Computed values

formula & space group & method & V/N [Å^3/atom] & experiment \\
\hline
marcasite-type nickel diselenide & Pnnm & r²SCAN+rVV10 & 18.4 & NiSe2 (Pa-3): volume = 17.67 Å³/atom (diffraction) \\
AlLi$_2$NF$_2$ & P4/nmm & r2SCAN & 8.1 & - \\
BeMgS$_2$ & Pna2$_1$ & r²SCAN+rVV10 & 18.1 & - \\
FeSrBa$_2$N$_3$ & P$\bar{1}$ & r2SCAN & 21.4 & - \\